First-principles data

fcc aluminium by DFT (PBEsol) → volume per atom 16.3 Å³/atom [lab value: volume 16.41 Å³/atom (diffraction)]
Mg2GeSiN4 (No. 7) by DFT (PBEsol) → volume per atom 11.2 Å³/atom
MgZnO2 (No. 156), neutral Zn vacancy, 36-atom supercell, elemental reference states by DFT (PBEsol) → formation energy 5.77 eV
stishovite (silicon(IV) oxide), N incorporated on the O sublattice, +1% biaxial strain in the (001) plane, 1/16 doping by HSE06@PBE → theoretical widest gap in the density of states around E_F 3.910 eV, theoretical HOMO-LUMO gap 2.741 eV, total magnetic moment per cell 1 μ_B, highest spin magnetic moment among all atomic sites 0.287 μ_B [lab value: undoped SiO2 (P42/mnm): optical gap 8.75 eV (single crystal, 290 K, optical absorption threshold)]
Ga3Al2As5 (No. 1) by DFT (PBEsol) → lattice parameter a 4.023 Å, lattice constant b 4.024 Å, unit-cell edge length c 16.57 Å
CsBiRe2O8 (No. 164) by PET-MAD-S 1.6 (machine-learned potential) → elastic constant C44 11.93 GPa, max. Γ phonon freq. (computed cell) 948.0 cm⁻¹, Hill-averaged Poisson ratio 0.355, longitudinal sound velocity v_l (polycrystalline) 2.219 km s⁻¹, speed of sound (shear waves, polycrystal) 1.052 km s⁻¹, Debye temperature from elastic wave velocities 124.8 K
HfSn2Te5Se, atomically thin sheet by PET-MAD-S 1.6 (machine-learned potential) → ΔE_f -0.45 eV atom⁻¹
gallium orthoniobate (No. 12), (001) slab, t_film = 6.3 Å by optB88-vdW → theoretical minimum direct energy gap 3.849 eV
MnFeCo (No. 42), (100) slab, t_film = 4.1 Å by DFT (PBEsol) → work function φ 4.06 eV
RbZn4As3 (No. 123), Cs incorporated on the Rb sublattice, substituted fraction x = 1/4 by r2SCAN meta-GGA → lattice parameter a 4.158 Å, unit-cell edge length c 10.48 Å, average bond length at the dopant site (20 nearest neighbors) 3.974 Å, change in cell volume per atom 1.198 %
Ni2GeSi (Pmn21), (100) surface, 5.1 Å film by RPBE → DOS near E_F (about ±0.2 eV) 0.488 states/eV per atom
Ba2TiSnO6 (No. 25), vanadium incorporated on the Ti sublattice, substituted fraction x = 1/4 by DFT (PBE) → lattice parameter a 4.097 Å, lattice constant b 8.144 Å, unit-cell edge length c 4.173 Å, average bond length at the dopant site (5 nearest neighbors) 1.962 Å, change in cell volume per atom -0.131 %
CdHgSSe (No. 25), neutral Se on the Hg site, 32-atom supercell, elemental reference states by WC (remark: doubtful: it includes the strain energy of another functional's geometry) → formation energy 1.82 eV
hexagonal trilithium antimonide by AM05 → volume per atom 19.6 Å³/atom [lab value: volume 19.88 Å³/atom (diffraction)]
BaGa2 (No. 129), Cd incorporated on the Ga sublattice (site 2 of 2), substituted fraction x = 1/16 by DFT (PBEsol) → DOS near E_F (about ±0.4 eV) 0.357 states/eV per atom
SnGe4Si (No. 156), (11-20) slab, hydrogen-terminated film, 4.1 Å thick by r2SCAN meta-GGA → ionization potential 5.10 eV